Calculated properties

MACE-MPA-0 (machine-learned potential) run on PbSn4SeTe4 (I4/mmm), +2% biaxial strain in the (001) plane finished: energy relative to the unstrained cell = 7.798 meV/atom, mean in-plane stress, positive in tension = 1.851 GPa
HSE06@PBE run on α-GeTe (R3m), +0.75% biaxial strain in the (0001) plane finished: theoretical band gap = 0.7 eV [lab value: unstrained GeTe (R3m): optical gap 0.8 eV (crystalline, approximate absorption edge, probably Burstein-shifted above the true gap)]
DFT-r2SCAN run on barium iron niobate (P4/mmm, tetragonal), ordered P4/mmm structure with 33% unlike-atom pairs (remark: not the ground state) finished: lattice constant a = 4.034 Å, lattice constant c = 8.262 Å, density = 6.414 g/cm³, mean distance to the nearest neighbour = 2.149 Å
rVV10 run on SrSnBr4 (P4/nmm, tetragonal) finished: electron effective mass = 0.52 m_e
DFT-r2SCAN run on ordered Ba0.5Sr0.5ZrO3 (P4/mmm, tetragonal), +3.6% (001) biaxial strain, out-of-plane dimension fixed (remark: doubtful) finished: hole mass (harmonic mean over directions) = 1.366 m_e
DFT (LDA) run on orthorhombic silicon disulfide finished: hole mass (harmonic mean over directions) = 1.448 m_e
PET-OMAD-S (machine-learned potential) run on ordered In0.5Ga0.5N (P3m1, trigonal), uniaxial strain ε = -0.5% along [0001] finished: energy relative to the unstrained cell = 0.270 meV/atom, uniaxial stress, positive in tension = -1.266 GPa
DFT-r2SCAN run on CuO (F-43m) finished: volume = 11 Å³/atom [lab value: CuO (C2/c): volume 10.13 Å³/atom (diffraction)]
DFT-PBE run on Na2CoRuO4 (C2/m, monoclinic), biaxial ε∥ = +0.8%, (100) plane finished: magnetic moment = 0.6 μB/atom
DFT-PBE run on TaTe2, sheet finished: work function = 4.4 eV
PET-OMat-S (machine-learned potential) run on Y2Sc2Al3N7 (R-3m), +3.6% biaxial strain in the (0001) plane finished: volume = 12 Å³/atom
DFT (LDA) run on InBiPBr, two-dimensional structure, +1% in-plane biaxial strain finished: energy relative to the unstrained cell = 1.389 meV/atom, mean in-plane stress, positive in tension = 0.645 N/m
DFT-r2SCAN run on B1 silicon carbide finished: density of states within about 0.2 eV of the Fermi level = 0.128 states/eV per atom
DFT-PBE run on CdSc2S4 (I-4, tetragonal) finished: formation energy = -1.3 eV/atom
DFT (LDA) run on BAl3Sb4 (P-4m2, tetragonal) finished: volume = 26 Å³/atom
PBE+D3(BJ) run on ordered Sn0.5Si0.5S2 (P-4m2, tetragonal) finished: formation energy = -0.5 eV/atom
PBE+D3(BJ) run on Hf3S4Se2 (P-3m1), P-3m1 order with 33% unlike pairs finished: energy relative to the P-3m1 order with 17% unlike pairs = -3.513 meV/atom
DFT-HSE06 run on PbCaFeNbO6 (F-43m, cubic) (remark: not the ground state) finished: largest spin moment on one atom = 4.070 μB
PW91 run on CdZnSe2 (R3m), +3% biaxial strain in the (0001) plane finished: volume = 28 Å³/atom
DFT-PBEsol run on HfWO5 (C2/m, monoclinic), ordered Cm structure with 86% unlike-atom pairs finished: energy relative to the Pm order = -76.49 meV/atom
DFT-PBEsol run on In2GaPAs2 (P-4m2), +1% biaxial strain in the (001) plane finished: volume = 26 Å³/atom
DFT-PBE run on TiTaNbAl9 (Fmm2, orthorhombic) finished: volume = 16 Å³/atom
DFT-PBE run on AlBN2 (P3m1, trigonal), biaxial ε∥ = -1.5%, (0001) plane finished: lattice constant a = 2.817 Å, lattice constant c = 9.431 Å, density = 3.372 g/cm³, mean distance to the nearest neighbour = 1.657 Å, shortest distance from N to its first shell of neighbours = 1.524 Å, longest distance from N to its first shell of neighbours = 1.901 Å
DFT-r2SCAN run on Ir4SiPd (P-6m2, hexagonal) (remark: doubtful: it includes the strain energy of another functional's geometry) finished: formation energy = 0.1 eV/atom
DFT-r2SCAN run on Y5V2O12 (C2/m) finished: largest spin moment on one atom = 0.530 μB
DFT-r2SCAN run on magnesium dititanate (Cmc21, orthorhombic) finished: theoretical smallest direct gap = 3.375 eV [lab value: MgTi2O5 (alloy, Cmcm): band gap 3.4 eV]
DFT-PBEsol run on ordered Cd0.5Zn0.5Te (P3m1, trigonal) finished: lowest optical phonon at the zone centre (negative if imaginary) = 31.35 cm⁻¹
AM05 run on PbHgSSe (P4/mmm, tetragonal), lattice fixed to that of PbCdSSe finished: density of states within about 0.2 eV of the Fermi level = 0.280 states/eV per atom, mean Fermi velocity = 6.354 10⁵ m/s
rev-vdW-DF2 run on ordered Sn0.5Ge0.25Si0.25 (R3m, rhombohedral) finished: volume = 29 Å³/atom
DFT-PBEsol run on GeSi2 (Cm, monoclinic), uniaxial strain ε = -1% along [010] finished: theoretical band gap = 0.3 eV
PET-OMat-S (machine-learned potential) run on ordered W0.5Mo0.5N (P-3m1, trigonal) finished: elastic constant C44 = 281.1 GPa, Poisson's ratio (Hill average) = 0.239, longitudinal speed of sound in a polycrystal = 7.160 km/s, transverse speed of sound in a polycrystal = 4.192 km/s, elastic Debye temperature = 639.6 K
DFT-r2SCAN run on hexagonal diamond silicon finished: longitudinal speed of sound in a polycrystal = 9.020 km/s, transverse speed of sound in a polycrystal = 5.433 km/s, elastic Debye temperature = 657.7 K [lab value: Si (Fd-3m): longitudinal speed of sound 8.99 km/s (single crystal), transverse speed of sound 5.34 km/s; Si (phase not stated): Debye temperature 625 K (100 to 300 K, calorimetric, chosen to fit specific heat at 100-300 K)]